CuNb2 [I4/mcm]; TM; V/N 15.9 A^3/atom
Y2AgP2O [C2/m]; MACE-MPA-0 (machine-learned potential); V/N 18.9 A^3/atom
MgPbHgSnTe4 [P2/m]; PET-MAD-S 1.6 (machine-learned potential); V/N 30.7 A^3/atom
VSbO5 [P4/nmm]; rVV10 (remark: doubtful: it relaxed to a cell whose proportions differ from the given one's by over 8%); V/N 13.6 A^3/atom
Cu2MgSiSe4 [I-42m]; HSE06; V/N 22.2 A^3/atom; vs lab value: Cu2MgSiSe4 (Pmn21): volume = 21.98 Å³/atom (293 K, diffraction)
SiGe [Imm2], -2.4% biaxial strain in the (001) plane; PET-OMat-S (machine-learned potential); V/N 22.5 A^3/atom
HgMg3Se4 [P-43m]; r2SCAN; V/N 27.0 A^3/atom
Pt4NbTa7 [I4mm]; r2SCAN; V/N 17.2 A^3/atom
tin(IV) oxide (SnO2) [C2/m]; N12; V/N 12.8 A^3/atom; vs lab value: SnO2 (P42/mnm): volume = 11.91 Å³/atom (diffraction)
Zr2YN3 [I4/mmm], biaxially strained by +0.5% in the (001) plane; HSE06; V/N 12.7 A^3/atom
VZrB4 [P6/mmm], (1,1) superlattice; r2SCAN; V/N 9.0 A^3/atom
V2HfO4 [I4_1/amd]; HISS; V/N 10.4 A^3/atom